Simulation summary

Calculations on tetragonal Ca₃MgCu₂ (No. 123) (+1% biaxial strain in (100), no Poisson relaxation) with LDA yield a mean density of states in a window of roughly ±0.2 eV centred on E_F of 0.820 states/eV per atom, a strain energy E_s of 1.207 meV/atom and a mean biaxial stress (tension positive) of 0.848 GPa.
With PBEsol, we obtain for orthorhombic NbMoRuPt (No. 47) a mean density of states in a window of roughly ±0.2 eV centred on E_F of 0.741 states/eV per atom, an average electron speed at the Fermi level of 5.762 10⁵ m/s, a shear modulus (VRH average) of 137.8 GPa, a modulus of elasticity (Hill average) of 355.4 GPa, a Drude plasma energy ħω_p averaged over directions of 7.241 eV and an orientation-averaged ρλ product of 6.356 10⁻¹⁶ Ω m².
Calculations on Pt2In2Sn (P-3m1) with r2SCAN yield a mean density of states in a window of roughly ±0.2 eV centred on E_F of 0.304 states/eV per atom, a Drude plasma energy ħω_p averaged over directions of 5.003 eV, an unscreened plasma energy in the basal plane of 5.685 eV, a Drude plasma frequency for light polarized along c of 3.232 eV, an orientation-averaged ρλ product of 17.21 10⁻¹⁶ Ω m² and a basal-plane resistivity scaling figure of merit (ρ_0λ) of 14.25 10⁻¹⁶ Ω m².
Calculations on TaTi3C2N2 (P-6m2) with PBEsol+SOC yield a mean density of states in a window of roughly ±0.2 eV centred on E_F of 0.391 states/eV per atom.
With PBEsol, we obtain for cubic TaCo₂Al (No. 225) (uniaxial strain ε = -1.5% along [110]) a mean density of states in a window of roughly ±0.2 eV centred on E_F of 0.462 states/eV per atom, an average electron speed at the Fermi level of 2.835 10⁵ m/s, a spin polarisation near the Fermi level of 13.16 %, a highest spin moment of any atom of 0.982 Bohr magnetons, a strain energy E_s of 2.723 meV/atom and a uniaxial stress σ (positive in tension) of -4.317 GPa. In experiments on unstrained TaCo2Al (Fm-3m), the ordered moment is 0.75 μB (for Co).
With r2SCAN, we obtain for monoclinic TiRu₂CN₂ (No. 8) a mean density of states in a window of roughly ±0.2 eV centred on E_F of 0.468 states/eV per atom.
With r2SCAN, we obtain for tetragonal La₂P (No. 141) a mean density of states in a window of roughly ±0.2 eV centred on E_F of 1.181 states/eV per atom, a Drude plasma energy ħω_p averaged over directions of 3.223 eV, an unscreened plasma energy in the basal plane of 3.229 eV, a Drude plasma frequency for light polarized along c of 3.212 eV, an orientation-averaged ρλ product of 17.89 10⁻¹⁶ Ω m² and a basal-plane resistivity scaling figure of merit (ρ_0λ) of 16.54 10⁻¹⁶ Ω m².
Calculations on WNi2 (Immm) (-1% biaxial strain in the (001) plane) with WC yield a mean density of states in a window of roughly ±0.2 eV centred on E_F of 0.597 states/eV per atom and an average electron speed at the Fermi level of 4.124 10⁵ m/s.
With PBEsol, we obtain for α-Co (No. 194) (uniaxial strain ε = +2% along [11̄00]) a mean density of states in a window of roughly ±0.2 eV centred on E_F of 0.845 states/eV per atom, a spin polarisation near the Fermi level of -61.60 %, a highest spin moment of any atom of 1.637 Bohr magnetons, a strain energy E_s of 3.889 meV/atom and a uniaxial stress σ (positive in tension) of 5.974 GPa. Measurements on unstrained Co (P63/mmc) find an ordered moment of 1.71 μB (powder, for Co).
Calculations on trigonal Re₂S₂SeTe (No. 156) with rev-vdW-DF2 yield a mean density of states in a window of roughly ±0.2 eV centred on E_F of 0.711 states/eV per atom.
Calculations on hexagonal Ta₄SiC₂As (No. 187) with vdW-DF2 yield a mean density of states in a window of roughly ±0.2 eV centred on E_F of 0.273 states/eV per atom.
With r2SCAN-L, we obtain for trigonal ordered PbGe₀.₅Sn₀.₅ (No. 156) (biaxially strained by -0.8% in the (0001) plane) a mean density of states in a window of roughly ±0.2 eV centred on E_F of 0.174 states/eV per atom.
With LDA, we obtain for Heusler Co2MnGa (Fm-3m) a mean density of states in a window of roughly ±0.2 eV centred on E_F of 0.589 states/eV per atom, an average electron speed at the Fermi level of 1.885 10⁵ m/s, a spin polarisation near the Fermi level of 78.67 % and a highest spin moment of any atom of 2.563 Bohr magnetons. When it is measured, the ordered moment is 3 μB (L21, for Mn).
With PBEsol, we obtain for tetragonal CaCo₂SiSb (No. 107) (+2.4% biaxial strain in (001), no Poisson relaxation) a mean density of states in a window of roughly ±0.2 eV centred on E_F of 0.761 states/eV per atom, a strain energy E_s of 13.56 meV/atom and a mean biaxial stress (tension positive) of 5.015 GPa.
Calculations on tetragonal ZrZnAg₂ (No. 119) with HSE12s yield a mean density of states in a window of roughly ±0.2 eV centred on E_F of 0.331 states/eV per atom and an average electron speed at the Fermi level of 5.524 10⁵ m/s.
Calculations on tetragonal SrAl₂ (No. 141) (with the lattice vectors of SrZn₂) with BLYP yield a mean density of states in a window of roughly ±0.2 eV centred on E_F of 0.697 states/eV per atom.
Calculations on tetragonal SrFeCoSi₂ (No. 119) (biaxially strained by +2.25% in the (001) plane) with MS-B86bl yield a mean density of states in a window of roughly ±0.2 eV centred on E_F of 0.520 states/eV per atom, a strain energy E_s of 11.97 meV/atom and a mean biaxial stress (tension positive) of 5.168 GPa.
Calculations on trigonal Si₃C (No. 156) (pressurized to 10 GPa) with PBEsol yield a mean density of states in a window of roughly ±0.2 eV centred on E_F of 0.322 states/eV per atom, an average electron speed at the Fermi level of 6.688 10⁵ m/s, a Drude plasma energy ħω_p averaged over directions of 5.767 eV, an unscreened plasma energy in the basal plane of 6.288 eV, a Drude plasma frequency for light polarized along c of 4.550 eV and an orientation-averaged ρλ product of 11.49 10⁻¹⁶ Ω m².
With PBEsol, we obtain for tetragonal Ag₃BiS₄ (No. 121) a mean density of states in a window of roughly ±0.2 eV centred on E_F of 0.566 states/eV per atom.
With r2SCAN, we obtain for cubic IrCo₇ (No. 225) (with the lattice vectors of IrRh₇) a mean density of states in a window of roughly ±0.2 eV centred on E_F of 0.672 states/eV per atom, a spin polarisation near the Fermi level of -66.15 % and a highest spin moment of any atom of 2.108 Bohr magnetons.
Calculations on orthorhombic Ba₂Au₂Zn (No. 71) with WC yield a mean density of states in a window of roughly ±0.2 eV centred on E_F of 0.500 states/eV per atom.
With WC, we obtain for tetragonal Ba₂Pb₂P₂O (No. 139) a mean density of states in a window of roughly ±0.2 eV centred on E_F of 0.159 states/eV per atom.
Calculations on hexagonal ZrPtIn (No. 194) with MS0 yield a mean density of states in a window of roughly ±0.2 eV centred on E_F of 0.434 states/eV per atom.
With LDA, we obtain for cubic WRu₂Li (No. 225) a mean density of states in a window of roughly ±0.2 eV centred on E_F of 0.698 states/eV per atom and an average electron speed at the Fermi level of 4.169 10⁵ m/s.